r2SCAN+rVV10 gives CsNpSnSe$_{3}$ (space group P2$_{1}$/m, no. 11) a net magnetic moment μ of 0.7 μB/atom.

Experiment gives Ca3CoRhO6 (R-3c) a saturation moment per atom of 0.3636 μB (in a saturating field, field-induced saturation magnetisation). r2SCAN+U predicts that Ca$_{3}$CoRhO$_{6}$ (space group C2/c, no. 15) has a net magnetic moment μ of 0.0 μB/atom.

DFT (r2SCAN) predicts that Ca$_{2}$MgReN$_{4}$ (space group Pmn2$_{1}$, no. 31) has a net magnetic moment μ of 0.0 μB/atom.

DFT (r2SCAN) gives Sc$_{3}$CoGe$_{2}$ (space group Pnma, no. 62) a net magnetic moment μ of 0.0 μB/atom.

r2SCAN+U+rVV10 gives K$_{2}$MgMnBr$_{6}$ (space group P2$_{1}$/c, no. 14) a net magnetic moment μ of 0.0 μB/atom.

DFT (r2SCAN) predicts that TaFeRuZn (space group F-43m, no. 216) has a net magnetic moment μ of 0.0 μB/atom.

r2SCAN+U+rVV10 predicts that tungsten(IV) chloride (WCl$_{4}$) (space group P-1, no. 2) has a net magnetic moment μ of 0.0 μB/atom.

r2SCAN+rVV10 predicts that CaEuH$_{2}$I$_{2}$ (space group P4mm, no. 99) has a net magnetic moment μ of 1.2 μB/atom.

r2SCAN+U predicts that Co2SiO4 (space group Pnma) has a net magnetic moment μ of 0.0 μB/atom.

DFT (r2SCAN) gives CaY3Co (space group Pm-3m) a net magnetic moment μ of 0.0 μB/atom.

DFT (r2SCAN) gives Ba$_{3}$TaO$_{6}$ (space group C2/m, no. 12) a net magnetic moment μ of 0.1 μB/atom.

DFT (r2SCAN) gives YRuZn (space group Imma, no. 74) a net magnetic moment μ of 0.2 μB/atom.

DFT (r2SCAN) gives Rb$_{3}$RuOF$_{5}$ (space group I4mm, no. 107) a net magnetic moment μ of 0.0 μB/atom.

r2SCAN+U predicts that K$_{2}$InPuBr$_{6}$ (space group P2$_{1}$/c, no. 14) has a net magnetic moment μ of 0.5 μB/atom.

DFT (r2SCAN) predicts that Co$_{25}$Si$_{9}$ (space group P-3, no. 147) has a net magnetic moment μ of 0.9 μB/atom.

DFT (r2SCAN) predicts that Fe$_{4}$Co (space group C2/m, no. 12) has a net magnetic moment μ of 2.5 μB/atom.

DFT (r2SCAN) gives zircon-type PaSiO$_{4}$ a net magnetic moment μ of 0.0 μB/atom.

DFT (r2SCAN) gives Zr4CoAu (space group P4/mmm) a net magnetic moment μ of 0.0 μB/atom.

DFT (r2SCAN) predicts that La$_{2}$Co$_{2}$Cl (space group P-6m2, no. 187) has a net magnetic moment μ of 0.5 μB/atom.

DFT (r2SCAN) gives CePaSi$_{2}$O$_{8}$ (space group I-4m2, no. 119) a net magnetic moment μ of 0.1 μB/atom.

r2SCAN+U gives NiSb$_{3}$(PO$_{4}$)$_{6}$ (space group R3, no. 146) a net magnetic moment μ of 0.1 μB/atom.

DFT (r2SCAN) predicts that LaY$_{2}$Ga (space group P4/mmm, no. 123) has a net magnetic moment μ of 0.0 μB/atom.

DFT (r2SCAN) gives RhIr$_{2}$Pt$_{6}$ (space group Fmmm, no. 69) a net magnetic moment μ of 0.4 μB/atom.

r2SCAN+U gives cobalt(II) carbonate (CoCO$_{3}$) (space group Pnma, no. 62) a net magnetic moment μ of 0.0 μB/atom.

DFT (r2SCAN) gives MnPt$_{4}$Al$_{3}$ (space group R-3m, no. 166) a net magnetic moment μ of 0.6 μB/atom.

r2SCAN+rVV10 gives CrMoSe$_{2}$S$_{2}$ (space group P-6m2, no. 187) a net magnetic moment μ of 0.0 μB/atom.

DFT (r2SCAN) predicts that NbMnFe (space group Imma, no. 74) has a net magnetic moment μ of 0.0 μB/atom.

r2SCAN+U+rVV10 predicts that Rb$_{3}$Cu$_{2}$Br$_{2}$Cl$_{5}$ (space group I4/mmm, no. 139) has a net magnetic moment μ of 0.0 μB/atom.

DFT (r2SCAN) predicts that K2Np2S5 (space group Cmce) has a net magnetic moment μ of 0.7 μB/atom.

r2SCAN+rVV10 predicts that Ni5SnSe2 (space group I4/mmm) has a net magnetic moment μ of 0.0 μB/atom.

DFT (r2SCAN) predicts that NiRh$_{4}$CuIn$_{2}$ (space group P4/mmm, no. 123) has a net magnetic moment μ of 0.3 μB/atom.

DFT (r2SCAN) gives GdScZn$_{4}$ (space group P6/mmm, no. 191) a net magnetic moment μ of 1.3 μB/atom.